Computed values

Task: estimate the HSE06 hybrid DFT result for orthorhombic Au2BaGeSe4 (space group C2221).
Answer: calculated min. direct gap 1.30 eV and bandgap calculated with spin–orbit coupling (SOC) 1.25 eV

Task: estimate the r2SCANh result for Ba(N3)Cl (space group P21/m).
Answer: calculated min. direct gap 5.46 eV, bandgap calculated with spin–orbit coupling (SOC) 5.27 eV, ρ_calc 3.68 g cm⁻³ and energy above the convex hull of competing phases 34 meV atom⁻¹

When ZrS3 (P21/m) is measured, the smallest direct gap is 2.57 eV (ZrSe3 type, single crystal, E perpendicular to b, optical absorption).
Q: What does HSE06 hybrid DFT give for monoclinic ZrS3 (space group P21/m)?
A: The calculated min. direct gap is 2.06 eV.

Q: What does HSE06 hybrid DFT give for orthorhombic perovskite TmLaO3 (remark: 4f levels left out)?
A: The calculated min. direct gap is 6.47 eV and the bandgap calculated with spin–orbit coupling (SOC) is 6.42 eV.

Q: What does HSE06 hybrid DFT give for monoclinic SnLi2Se3 (space group Cc)?
A: The calculated min. direct gap is 2.21 eV.

Task: estimate the HSE06 hybrid DFT result for tetragonal CdKAs (space group P4/nmm).
Answer: calculated min. direct gap 0.90 eV

Task: estimate the r2SCAN meta-GGA result for monoclinic Nb2TiZnO8 (space group P2).
Answer: calculated min. direct gap 3.05 eV

Q: What does HSE06 hybrid DFT give for LiLa4AlO8 (space group Cmmm)?
A: The calculated min. direct gap is 3.94 eV, the ρ_calc is 6.63 g cm⁻³ and the energy above the convex hull of competing phases is 32 meV atom⁻¹.

Experimentally, MgCu2SiS4 (Pmn21) has a band gap of 3.2 eV (powder, UV/Vis/NIR diffuse reflectance).
Q: What does HSE06 hybrid DFT give for orthorhombic MgCu2SiS4 (space group Pmn21)?
A: The calculated min. direct gap is 3.13 eV.

In experiments on Cu2GeS3 (Cc), the band gap is 1.59 eV (exciton photoluminescence).
Q: What does HSE06 hybrid DFT give for monoclinic Cu2GeS3?
A: The calculated min. direct gap is 1.20 eV and the bandgap calculated with spin–orbit coupling (SOC) is 1.19 eV.

Q: What does HSE06 hybrid DFT give for monoclinic BeTl2Cl4 (space group P21/m)?
A: The calculated min. direct gap is 4.62 eV and the bandgap calculated with spin–orbit coupling (SOC) is 4.29 eV.

Task: estimate the HSE06 hybrid DFT result for monoclinic ScBiO3.
Answer: calculated min. direct gap 4.18 eV, bandgap calculated with spin–orbit coupling (SOC) 3.73 eV, ρ_calc 7.26 g cm⁻³ and energy above the convex hull of competing phases 36 meV atom⁻¹

When PbNb2O6 (R3m) is measured, the density is 6.48 g/cm³ (changbaiite).
Q: What does r2SCANh give for rhombohedral PbNb2O6 (space group R3m)?
A: The calculated min. direct gap is 3.95 eV, the bandgap calculated with spin–orbit coupling (SOC) is 3.88 eV, the ρ_calc is 6.59 g cm⁻³ and the energy above the convex hull of competing phases is 7 meV atom⁻¹.

Q: What does HSE06 hybrid DFT give for Mg2HgCdS4 (space group I-42m)?
A: The calculated min. direct gap is 2.62 eV and the bandgap calculated with spin–orbit coupling (SOC) is 2.60 eV.

Task: estimate the r2SCAN meta-GGA result for wurtz-stannite CdLi2GeO4.
Answer: calculated min. direct gap 3.25 eV

Task: estimate the HSE06 hybrid DFT result for Cd3MnTe4 (space group Pmm2).
Answer: calculated min. direct gap 1.93 eV